DFT results

1. orthorhombic CaI2 (calcium iodide) (space group Pnnm, no. 58): MS2 calculated band gap E_g 4.03 eV [experimental value: CaI2 (P-3m1): band gap = 6.0 eV]
2. Cu2SeBr (space group R3m): MACE-MPA-0 (machine-learned potential) polycrystalline shear modulus in the Voigt-Reuss-Hill approximation 11.99 GPa, modulus of elasticity (Hill average) 32.86 GPa, c11 63.40 GPa, c12 34.11 GPa, c13 28.50 GPa, c33 71.04 GPa
3. monoclinic InGaSc2O6 (indium gallium scandium oxide) (space group Cm, no. 8): MACE-MPA-0 (machine-learned potential) heat of formation -2.69 eV atom⁻¹
4. rhombohedral CaHgF2I2 (space group R-3m, no. 166), (11-20) surface plane, slab thickness = 7.8 Å: PBEsol calculated band gap E_g 2.23 eV
5. tetragonal CSi3 (space group P-4m2, no. 115), substitutional arsenic impurity at the carbon site (As_C), doped with 12.5% arsenic: PBE+D3(BJ) electronic density of states near the Fermi level (within about 0.4 eV) 0.102 states/eV per atom
6. hexagonal TiS (titanium sulfide) (space group P-6m2, no. 187), substitutional hafnium impurity at the titanium site (Hf_Ti), sublattice concentration 1/18: PBE electronic density of states near the Fermi level (within about 0.4 eV) 0.339 states/eV per atom
7. β-SbO2 (space group C2/c, no. 15), (001) surface plane, slab thickness = 11.8 Å: PBEsol nearest-neighbor distance averaged over all atoms 1.973 angstrom, distance between the top and bottom atomic planes of the slab 11.24 angstrom, closest atom–atom distance 1.918 angstrom
8. monoclinic Y2AlSnSi2 (yttrium aluminum tin silicide) (space group C2/m, no. 12): PBE (remark: doubtful: it includes the strain energy of another functional's geometry) heat of formation -0.53 eV atom⁻¹
9. CrPb2O5 (space group C2/m): HSE06 calculated maximum gap around the Fermi energy 2.641 eV, calculated occupied-unoccupied gap 2.641 eV [experimental value: CrPb2O5 (C2/m): band gap = 2.2 eV (film, spectral photoconductivity)]
10. trigonal TaWSSe3 (space group P3m1, no. 156), neutral vacant selenium site (Vac_Se) (site 2 of 3), 24-atom host supercell: r²SCAN+D3(BJ) avg. 1NN radial relaxation around the defect (+ outward, − inward) -0.051 angstrom, maximum displacement of a host atom from its unrelaxed position 0.058 angstrom
11. rhombohedral MnSe (manganese selenide) (space group R-3m, no. 166), substitutional nickel impurity at the manganese site (Ni_Mn), sublattice concentration 1/14: PBE length of lattice vector a 3.799 angstrom, lattice parameter c 9.282 angstrom, average distance from the dopant site to its 6 nearest neighbors 2.602 angstrom, volume change per atom -1.633 %
12. orthorhombic SrAlInS4 (strontium aluminum indium sulfide) (space group Ama2, no. 40): PBE heat of formation -1.25 eV atom⁻¹
13. α-AlF3 (space group R-3c, no. 167), neutral vacant fluorine site (Vac_F), supercell of 32 atoms, under aluminum-rich conditions: PET-OMat-S (machine-learned potential) E_f 2.15 eV
14. Na2HgO2 (space group I4/mmm), (110) surface, 9.8 Å film: PBE0@PBE calculated minimum direct band gap 4.236 eV
15. orthorhombic SnSi5Ge6 (space group Pmm2, no. 25), substitutional bismuth impurity at the germanium site (Bi_Ge) (site 4 of 4), sublattice concentration 1/12: PBEsol (remark: doubtful) ΔE_sub 1.22 eV
16. ferroelectric NaNO2, substitutional carbon impurity at the nitrogen site (C_N), doped with 25% carbon: r2SCAN b 5.384 angstrom, lattice parameter c 5.543 angstrom, average distance from the dopant site to its 2 nearest neighbors 1.244 angstrom, volume change per atom 1.081 %
17. HT-LiCoO2, neutral interstitial fluorine (F_i), 28-atom host supercell: r2SCAN (remark: doubtful) net spin magnetic moment per cell 1 μ_B, largest local magnetic moment (spin contribution) 0.397 μ_B
18. orthorhombic SiO2 (space group Pna21, no. 33): Tersoff (force field) V/N 15.7 A^3/atom [experimental value: SiO2 (P3221): volume = 13.03 Å³/atom (diffraction)]
19. monoclinic TiPt3Si4 (titanium platinum silicide) (space group Pm, no. 6), substitutional zinc impurity at the silicon site (Zn_Si) (site 2 of 4), sublattice concentration 1/16: r2SCAN electronic density of states near the Fermi level (within about 0.4 eV) 0.424 states/eV per atom
20. wurtzite GaP, (10-10) surface plane, slab thickness = 13.3 Å: r²SCAN+D3(BJ) conduction band minimum below the vacuum level 3.85 eV [experimental value: GaP (F-43m): electron affinity = 4 eV (300 K)]
21. tetragonal HgGa2Te4 (mercury gallium telluride) (space group I-42m, no. 121): GW (G0W0@PBE) calculated band gap E_g 0.97 eV
22. rhombohedral Hf2Zr3CN4 (space group R-3m, no. 166): PBEsol heat of formation -1.80 eV atom⁻¹
23. monoclinic GeSi2N4 (space group Pm, no. 6), neutral vacant silicon site (Vac_Si) (site 1 of 4), 28-atom host supercell: PBEsol (remark: doubtful: the moment doesn't fit the electron count, so bands are partly filled on this k-mesh) net spin magnetic moment per cell 2.561 μ_B, largest local magnetic moment (spin contribution) 0.478 μ_B
24. monoclinic Mg3CdZn2S6 (magnesium cadmium zinc sulfide) (space group C2, no. 5): PBEsol ε_s 7.9
25. monoclinic Bi2Sb2Se3Te3 (space group Pm, no. 6): PBE+D3(BJ) length of lattice vector a 7.219 angstrom, b 4.207 angstrom, lattice parameter c 10.06 angstrom, crystallographic density D_x 7.125 g cm⁻³, nearest-neighbor distance averaged over all atoms 2.914 angstrom, angle β between the conventional lattice vectors a and c 102.3 degrees
26. trigonal YScAlN3 (yttrium scandium aluminum nitride) (space group P3m1, no. 156), neutral vacant nitrogen site (Vac_N) (next to 3 Al and 3 Y), 24-atom host supercell: PBE avg. 1NN radial relaxation around the defect (+ outward, − inward) 0.066 angstrom, maximum displacement of a host atom from its unrelaxed position 0.109 angstrom
27. rhombohedral ScSbSe2Te (space group R3m, no. 160), ultrathin sheet, 3L: PBE+D3(BJ) nearest-neighbor distance averaged over all atoms 2.799 angstrom, height difference Δz between the highest and lowest atoms 25.98 angstrom, average spacing between neighboring layers 9.598 angstrom
28. cubic Li-Cd compound Li3Cd (space group Fm-3m, no. 225), (110) surface plane, slab thickness = 9.3 Å: PBEsol WF 3.32 eV
29. wurtzite AlAs (space group P63mc), neutral Al-on-As antisite, 72-atom cell: r²SCAN+D3(BJ)-ATM (remark: doubtful) net spin magnetic moment per cell 0.500 μ_B, largest local magnetic moment (spin contribution) 0.059 μ_B
30. orthorhombic Ta2NbN3 (tantalum niobium nitride) (space group Ima2, no. 46), (010) surface plane, slab thickness = 13.4 Å: LDA electronic density of states near the Fermi level (within about 0.2 eV) 0.369 states/eV per atom
31. GePtS2Se2, ultrathin sheet: HSE06 conduction band minimum below the vacuum level 4.56 eV
32. rhombohedral PbBrI (space group R3m, no. 160): HSE06@PBE calculated minimum direct band gap 3.091 eV